First-principles data

## K1 P1 Pt4 (P4/nbm, no. 125)
r2SCAN meta-GGA results
volume: 20.1 Å³ per atom

## C1 O3 Sr1 (Pmmn, no. 59)
DFT (PBE) results
volume: 15.1 Å³ per atom
observed: C1 O3 Sr1 (Pnma): volume = 12.84 Å³/atom (diffraction)

## Li3 P1 S4 (I-42m, no. 121)
DD-r2SCANH results
theoretical band gap: 5.00 eV

## Ge1 In1 Li1 Se4 (I-4, no. 82), start: r²SCAN
G₀W₀@r2SCAN results
least direct gap by G0W0 from r2SCAN: 3.32 eV
excess of the least direct gap over the band gap by G0W0 from r2SCAN: 0.00 eV